## InMg (P4/mmm)
SevenNet-0 (machine-learned potential) results
cell volume per atom: 23.7 A^3/atom
measured: volume = 23.03 Å³/atom (diffraction)

## Hf2ZrSSe5 (Cm), (001) plane strained biaxially by +1%
mTASK results
theoretical band-gap energy: 1.59 eV

## BaPbW2O8 (I-4m2)
DSH results
theoretical lowest direct bandgap: 7.486 eV

## LaNiBN (P4/nmm)
DFT (LDA) results
N(E) within ~0.2 eV of EF: 0.399 states/eV per atom

## PdAuCu (I4mm), on the lattice of PdAuAg
DFT-PBEsol results
room-temperature resistivity: 4.1 μΩ·cm

## RhCu2Ga (P4/mmm)
RPA@r2SCAN results
ΔEf: -0.34 eV/atom

## Sr2AlFeO6 (Fm-3m)
TPSS results
remark: not the ground state
N(E) within ~0.4 eV of EF: 0.241 states/eV per atom
near-EF spin polarization: -70.69 %
max. atomic spin moment ms: 2.190 μ_B

## ZnSnAs2 (zinc tin arsenide) (R3m)
hybrid DFT (HSE06) results
N(E) within ~0.2 eV of EF: 0.014 states/eV per atom

## Al4P2BiSb (P-4m2)
hybrid DFT (HSE06) results
cell volume per atom: 25.1 A^3/atom

## La2Cu2SbP (P-6m2), on the lattice of La2Pt2SbP
DFT-PBEsol results
remark: doubtful
room-temperature resistivity: 109.3 μΩ·cm

## Ge2ZrTiO8 (Cmm2)
hybrid DFT (HSE06) results
D_calc: 5.495 g/cm^3
avg. NN distance rNN: 1.910 Å
length of lattice vector a: 6.381 Å
unit-cell edge length b: 6.491 Å
c: 6.017 Å
⟨d⟩ from the Ge site to its 6 NNs: 1.907 Å

## Ga3AlNSb2As (Pm)
SOGGA11 results
ΔEf: -0.07 eV/atom